DFT results

[DFT (LDA)] Hg5SSeTe3 (space group R3m) (remark: without LO-TO splitting): highest-frequency Γ mode without LO–TO splitting = 253 cm^-1
[DFT-r2SCAN] AgIn3Sb2Te2 (space group P-4m2) (remark: without LO-TO splitting): highest-frequency Γ mode without LO–TO splitting = 181 cm^-1
[DFT-PBEsol] TaS2F (space group Imma) (remark: without LO-TO splitting): highest-frequency Γ mode without LO–TO splitting = 583 cm^-1
[DFT-PBEsol] In2Al2NP3 (space group Pmm2), -3% uniaxial strain along [010] (remark: without LO-TO splitting): highest-frequency Γ mode without LO–TO splitting = 654 cm^-1
[HSEsol] Mg4LaY (space group F-43m) (remark: without LO-TO splitting): highest-frequency Γ mode without LO–TO splitting = 318 cm^-1
[DFT-r2SCAN] LuMgNO (space group P4/mmm), +3% biaxial (110) strain at constant perpendicular cell length (remark: without LO-TO splitting): highest-frequency Γ mode without LO–TO splitting = 484 cm^-1
[HSEsol] cubic rhenium trioxide (remark: without LO-TO splitting): highest-frequency Γ mode without LO–TO splitting = 742 cm^-1
[PET-OMat-S (machine-learned potential)] RbCuCl2 (space group P4/nmm) (remark: without LO-TO splitting): highest-frequency Γ mode without LO–TO splitting = 240 cm^-1
[rev-vdW-DF2] PtSSe (space group R-3m) (remark: without LO-TO splitting): highest-frequency Γ mode without LO–TO splitting = 331 cm^-1
[DFT-PBEsol] Pt2Pd2Hg (space group Immm) (remark: without LO-TO splitting): highest-frequency Γ mode without LO–TO splitting = 190 cm^-1
[DFT-PBEsol] Hf4AuSnN2 (space group P-6m2) (remark: without LO-TO splitting): highest-frequency Γ mode without LO–TO splitting = 520 cm^-1
[DFT-PBEsol] Fe3GaAl2 (space group P4/mmm), under biaxial strain of -2.4% in the (001) plane (remark: without LO-TO splitting): highest-frequency Γ mode without LO–TO splitting = 359 cm^-1
[DFT-HSE06] Pt4ZnCuAl2 (space group Cmmm) (remark: without LO-TO splitting): highest-frequency Γ mode without LO–TO splitting = 315 cm^-1
[DFT-HSE06] HfCuRhIn (space group F-43m) (remark: without LO-TO splitting): highest-frequency Γ mode without LO–TO splitting = 167 cm^-1
[DFT-r2SCAN] CdZn3O4 (space group P-43m) (remark: without LO-TO splitting): highest-frequency Γ mode without LO–TO splitting = 526 cm^-1
[DFT-PBEsol] MgAg2SnS4 (space group P-42m) (remark: without LO-TO splitting): highest-frequency Γ mode without LO–TO splitting = 337 cm^-1
[PET-OMat-S (machine-learned potential)] PbZn3SSe3 (space group Pmm2) (remark: without LO-TO splitting): highest-frequency Γ mode without LO–TO splitting = 269 cm^-1
[DFT-r2SCAN] KSbS2 (space group C2/c) (remark: without LO-TO splitting): highest-frequency Γ mode without LO–TO splitting = 335 cm^-1
[DFT-HSE06] Pt2Si (space group I4/mmm), +2% uniaxial strain along [001] (remark: without LO-TO splitting): highest-frequency Γ mode without LO–TO splitting = 327 cm^-1
[DFT-r2SCAN] CdHgZn2S4 (space group I-42m), on the lattice of MgHgZn2S4 (remark: without LO-TO splitting): highest-frequency Γ mode without LO–TO splitting = 326 cm^-1
[DFT (LDA)] Rb2Na2SeTe (space group P4mm) (remark: without LO-TO splitting): highest-frequency Γ mode without LO–TO splitting = 199 cm^-1
[DFT-HSE06] Mo5Al (space group Cmmm) (remark: without LO-TO splitting): highest-frequency Γ mode without LO–TO splitting = 375 cm^-1
[DFT (LDA)] SnPbGe2Te6 (space group P312), +0.5% biaxial strain in the (0001) plane (remark: without LO-TO splitting): highest-frequency Γ mode without LO–TO splitting = 270 cm^-1
[DFT-PBEsol] La4SnSe3 (space group I4/mmm), +1.6% strain along the [100] axis, no transverse cell relaxation (remark: without LO-TO splitting): highest-frequency Γ mode without LO–TO splitting = 179 cm^-1
[SOGGA] Al5Sb3O3 (space group Pmm2) (remark: without LO-TO splitting): highest-frequency Γ mode without LO–TO splitting = 1049 cm^-1
[SevenNet-l3i5 (machine-learned potential)] In4AlN2P3 (space group R3m) (remark: without LO-TO splitting): highest-frequency Γ mode without LO–TO splitting = 633 cm^-1
[PET-OMat-S (machine-learned potential)] CdHg2Zn2Se5 (space group I-4m2), +1% biaxial strain in the (001) plane (remark: without LO-TO splitting): highest-frequency Γ mode without LO–TO splitting = 199 cm^-1
[HSE06+D3] 1T-platinum disulfide (remark: without LO-TO splitting): highest-frequency Γ mode without LO–TO splitting = 352 cm^-1 [experimental value: PtS2 (P-3m1): highest zone-centre phonon = 343 cm⁻¹ (film, Raman)]
[PET-MAD-S 1.6 (machine-learned potential)] TaMoSi2 (space group Pmm2) (remark: doubtful: it relaxed to a cell whose proportions differ from the given one's by over 8%; without LO-TO splitting): highest-frequency Γ mode without LO–TO splitting = 412 cm^-1
[PET-OMAD-S (machine-learned potential)] Au2In2Sb (space group P-3m1) (remark: without LO-TO splitting): highest-frequency Γ mode without LO–TO splitting = 140 cm^-1
[PET-OMAD-S (machine-learned potential)] Cu2SiS2Se (space group Imm2) (remark: without LO-TO splitting): highest-frequency Γ mode without LO–TO splitting = 525 cm^-1
[DFT-HSE06] D022 VPt3 (remark: without LO-TO splitting): highest-frequency Γ mode without LO–TO splitting = 214 cm^-1